WSiO4 (space group No. 65) by DFT-PBEsol => computed energy gap 0.0 eV
ilmenite-type MgSiO3 by GW (G0W0@PBE) => computed energy gap 9.2 eV [observed: MgSiO3 (enstatite, Pbca): band gap = 8.8 eV (300 K, normal-incidence specular reflectance)]
fcc Ni by DFT-r2SCAN => electronic density of states near the Fermi level (within about 0.2 eV) 1.272 states/eV per atom, average electron speed at the Fermi level 3.440 10⁵ m/s, spin polarization near the Fermi level -77.51 %, largest on-site spin moment 0.736 Bohr magnetons [observed: ordered moment = 0.6 μB (for Ni, reduced to saturation at 0 K)]
ordered Hf0.5Ti0.5C (space group No. 123), (110)-oriented surface, 8.9 Å thin film by rev-vdW-DF2 => E_vac − E_F 4.3 eV
TaRuN (space group P4/nmm), neutral Ta-on-Ru antisite, 24-atom cell, from the pure elements by DFT-PBE => formation energy -1.8 eV
Ni2Fe3, (001) surface slab, ~13 Å slab cut parallel to {100} of the tetragonal parent structure, with Pt occupying the outermost Ni sites by r2SCAN+rVV10 => E_vac − E_F 5.0 eV
Pt2S2SeTe (space group No. 156) by optB88-vdW (remark: doubtful: it includes the strain energy of another functional's geometry) => heat of formation -0.4 eV atom⁻¹
Ru4GeSi3 (space group R3), As substituting for Ge, 1 in 4 by SevenNet-0 (machine-learned potential) => energy of substitution 0.3 eV
vacancy-ordered double perovskite PtRb2Br6, neutral bromine interstitial (Br_{i}), supercell size: 36 atoms by DFT-PBE (remark: doubtful: the moment doesn't fit the electron count, so bands are partly filled on this k-mesh) => total spin moment per cell 0.832 Bohr magnetons, largest on-site spin moment 0.169 Bohr magnetons
Ca2N (space group R-3m), (11-20) surface, 5.3 Å film by DFT (LDA) => E_vac − E_F 2.4 eV [observed: Ca2N (R-3m): work function = 2.6 eV (photoemission)]
TiOBr (space group No. 59), 2D form, layer count 1 by rev-vdW-DF2 => E_vac − E_F 5.0 eV
ZrSiC2 (space group No. 156) by DFT-PBEsol => computed maximum bandgap in the neighbourhood of the Fermi energy 1.029 eV, computed E_gap (HOMO-LUMO) 1.029 eV